Computed values

## ZrS3 in No. 11
optB88-vdW results
E_form: -1.35 eV/atom
expt.: formation enthalpy -619.8 kJ/mol (powder, assessed value from Chemical Thermodynamics of Zirconium)